With PET-OMat-S (machine-learned potential), we obtain for WNbGeSi3 in P4mm (remark: without LO-TO splitting) a maximum zone-center phonon frequency (no LO-TO splitting) of 390 cm^-1.
Experiment gives unstrained CaSe (Fm-3m) a density of 3.82 g/cm³. With PBEsol, we obtain for rock-salt CaSe ((001)-plane biaxial strain: -1.2%) a ρ of 4.005 g/cm³, a mean nearest-neighbour (NN) spacing of 2.896 Å, a shortest center-to-vertex distance in the Ca coordination polyhedron of 2.896 Å, a distance from Ca to its farthest first-shell neighbor of 2.942 Å and an out-of-plane strain normal to (001) of 0.382 %.
With PET-OMAD-S+D3(BJ) (machine-learned potential), we obtain for LuVS4 in I41/amd a minimum optical phonon frequency ω$_{min}$ at the Γ point (imaginary modes negative) of -52.01 cm^-1.
Experiment gives CdTe (F-43m) at ambient pressure a hole mass of 0.63 m_e. Calculations on cubic CdTe (at 4.5 GPa) with r2SCAN yield a direction-averaged hole mass m$_h$ (harmonic mean) of 0.217 m_0.
Calculations on Ba$_2$BeN$_2$ in I4/mmm, No. 139 with PBE+D4 yield an enthalpy of formation of -0.82 eV/atom.
With PET-OMAD-S (machine-learned potential), we obtain for zinc-blende BeSe in F-43m an isotropic aggregate V$_P$ of 5.771 km/s, an isotropic aggregate V$_S$ of 3.444 km/s and a Debye temperature from elastic constants of 442.4 K.
Calculations on NiAs-type TiAs with PBEsol yield a second-order elastic constant C$_{13}$ of 116.0 GPa, a second-order elastic constant C$_{33}$ of 209.8 GPa, a second-order elastic constant C$_{44}$ of 126.7 GPa, a Voigt-Reuss-Hill Poisson ratio ν$_{VRH}$ of 0.271, an isotropic aggregate V$_P$ of 6.063 km/s and an isotropic aggregate V$_S$ of 3.399 km/s.
Measurements on Li (Im-3m) find a Poisson's ratio of 0.381 (acoustic pulse-echo). Calculations on Li in Fm$\bar{3}$m, No. 225 with PET-OMAD-S (machine-learned potential) yield a Voigt-Reuss-Hill Poisson ratio ν$_{VRH}$ of 0.294.